Q: What does LDA give for NiCo2FeB4 (Pm) (biaxial ε_∥ = -1%, (010) plane)?
A: The atomic volume is 7 Å3/atom.

Q: What does PBE give for ordered CoCuIn0.5Al0.5 (P-6m2)?
A: The mass per unit volume is 7.927 g/cm3, the mean nearest-neighbor separation is 2.437 angstrom, the length of lattice vector a is 4.248 angstrom, the cell length c is 5.184 angstrom and the average Co-site bond length (14 nearest neighbors) is 2.749 angstrom.

Task: estimate the PBE result for PtRbCsI6 (F-43m).
Answer: ν_VRH 0.279, longitudinal wave speed c_L in a polycrystal 1.744 km s⁻¹, aggregate shear-wave velocity V_S 0.966 km s⁻¹ and Θ_D (elastic) 90.27 K

Q: What does r2SCAN give for ZrLa4Si2O12 (R-3) (biaxial ε_∥ = -0.8%, (0001) plane)?
A: The length of lattice vector a is 5.376 angstrom, the cell length c is 26.66 angstrom, the mass per unit volume is 6.681 g/cm3, the mean nearest-neighbor separation is 1.955 angstrom, the shortest bond length from Si to its first coordination sphere is 1.750 angstrom and the longest Si–neighbour distance in the first coordination sphere is 1.860 angstrom.

Q: What does r2SCAN+D3(BJ) give for AlAuNd (P6_3/mmc)?
A: The net magnetization is 1.2 μB/atom.

Task: estimate the HSE06@PBE result for RbLiTa2O6 (Pmm2) (-1% uniaxial strain along [100]).
Answer: theoretical band-gap energy 4.0 eV

Q: What does PBE give for V9TlGe2 (Pmmm)?
A: The theoretical band gap on the k-point mesh, which may exceed the true gap (0 if below 0.1 eV) is 0.00 eV.

Task: estimate the GW (G0W0@PBE) result for ordered MgS0.5Se0.5 (P3m1).
Answer: theoretical direct band gap 4.333 eV

Q: What does PBEsol give for AlScY2O6 (P-6m2) (biaxial ε_∥ = +1%, (0001) plane)?
A: The atomic volume is 13 Å3/atom.

Q: What does PET-MAD-S 1.6 (machine-learned potential) give for SnIn5 (R32) (remark: without LO-TO splitting)?
A: The top zone-centre optical mode is 109 cm^-1.

Q: What does PBE give for CoCuSi4 (R-3m) (+4.5% biaxial strain in the (0001) plane)?
A: The density of states within about 0.2 eV of the Fermi energy is 0.329 states/eV per atom, the energy relative to the unstrained structure is 40.40 meV/atom and the avg. in-plane stress (+ = tension) is 9.707 GPa.

Q: What does SevenNet-l3i5 (machine-learned potential) give for NiSi2 (Fm-3m)?
A: The formation energy per atom is -0.4 eV atom⁻¹.
When it is measured, the formation enthalpy is -87.7 kJ/mol, or -0.303 eV/atom (thermochemical value of Oelsen and Samson-Himmelstjerna).

Task: estimate the PBE result for a 2D slab of GeS (germanium monosulfide) (remark: doubtful).
Answer: cell parameter along the b axis 4.521 angstrom

Q: What does PBE give for ZnTe (zinc telluride) (+2.25% (001) biaxial strain, out-of-plane dimension fixed)?
A: The energy relative to the unstrained structure is 6.730 meV/atom and the avg. in-plane stress (+ = tension) is 1.997 GPa.

Q: What does PET-MAD-S 1.6 (machine-learned potential) give for TaNbN2 (Pmm2) (Pmm2 order with 50% unlike pairs)?
A: The relative energy vs. the Pmm2 ordering with 17% heteroatomic pairs is -7.989 meV/atom.

Q: What does PBE give for TeGeO4 (Cmmm) (remark: doubtful: it includes the strain energy of another functional's geometry)?
A: The formation energy per atom is -1.1 eV atom⁻¹.